- ZnBiHf (space group No. 59), 2 + 2 superlattice: LDA (remark: doubtful: it includes the strain energy of another functional's geometry) ΔHf 0.03 eV/atom
- ordered Mg0.5Zn0.25Cd0.25Te (space group No. 115), 1 + 1 superlattice: GGA-PBEsol average electronic part of the relative permittivity 7.091, polarization-averaged long-wavelength refractive index 2.663
- WTaSiGe (space group No. 25), 1 + 1 superlattice: r²SCAN ΔHf -0.02 eV/atom
- InSc2 (space group No. 194): GGA-PBEsol (remark: doubtful) density of states N(E) averaged over approximately EF ± 0.4 eV 1.133 states/eV per atom
- AlCNi3 (space group Pm-3m): GGA-PBEsol density of states N(E) averaged over approximately EF ± 0.4 eV 0.456 states/eV per atom
- WHfO4 (space group No. 4): GGA-PBE cell parameter a 5.080 angstrom, unit-cell edge length b 5.043 angstrom, c-axis lattice parameter 5.326 angstrom, ρ 10.62 g/cm3, mean nearest-neighbor separation 2.068 angstrom, conventional unit cell angle β 102.2 degrees
- orthorhombic platinum silicide (space group No. 62): rSCAN (remark: doubtful: it includes the strain energy of another functional's geometry) ΔHf -0.66 eV/atom [expt.: formation enthalpy = -120 kJ/mol (298.15 K)]
- AgNaCl2 (space group No. 59), 2 + 2 superlattice: GGA-PBEsol calculated bandgap energy 2.06 eV
- SnZrS4 (space group No. 65): SCAN (remark: doubtful: it includes the strain energy of another functional's geometry) ΔHf -1.00 eV/atom
- BiSbSeTe2, nanosheet, two layers, turned 180°, Te over Te: PBE+D3 (remark: doubtful) CBM depth below vacuum 5.39 eV
- PbGePAs (space group No. 8): GGA-PBEsol mean bond length at the Pb site for 5-fold coordination 2.863 angstrom
- Sb2SeTe2, sheet: LDA (remark: doubtful: it includes the strain energy of another functional's geometry) ΔHf -0.08 eV/atom
- Ni4GaGeAl2 (space group No. 123), 2 + 2 superlattice: MACE-MPA-0 (machine-learned potential) ΔHf -0.44 eV/atom
- Li2F (space group P-3m1): GGA-PBEsol ΔHf -1.88 eV/atom
- CoPtCu (space group Imm2): GGA-PBEsol ΔHf -0.02 eV/atom
- gallium(II) selenide, nanosheet: HSE calculated smallest valence-to-conduction band gap at the same k-point 3.104 eV